First-principles data

crystal; symmetry; system; theory; result; measured
ordered Sn0.5Ge0.5; R-3m; (11-20) facet, 6.5 Å film, hydrogen-capped; PET-OMat-S (machine-learned potential); excess energy per unit surface area vs. the bulk and free H2 molecules 0.223 J/m^2; -
C15 MgZn2; Fd-3m; Sc substituting for Mg, 1 in 8; SCAN; density of states N(E) averaged over approximately E_F ± 0.4 eV 0.293 states/eV per atom; -
orthorhombic tungsten telluride; -; free-standing 2D crystal, 1 layer; optB88-vdW; vacuum work function 3.8 eV; WTe2 (Pmn21): work function 4.9 eV ((001) face, laser ARPES)
In3GaSc2N6; Cm; -; r2SCAN; "mass density 5.607 g/cc; mean nearest-neighbour distance 2.070 Å; cell length a 18.15 Å; b-axis lattice constant 3.480 Å; c lattice constant 5.516 Å; β (conventional cell) 90.02 degrees"; -
TlBiCl4; Cmmm; (010) facet, 5.1 Å film; PET-MAD-S 1.6 (machine-learned potential); specific surface energy 0.1 J/m^2; -
ordered Al0.5Ga0.5N; R-3m; -; HSE03; computed E_g^dir 3.733 eV; -
MnSiSb2; P3m1; -; LDA; V/N 25 Å³ per atom; -
Ti3MoN2; Imm2; -; PET-OMat-S (machine-learned potential); bulk modulus B 179 GPa; -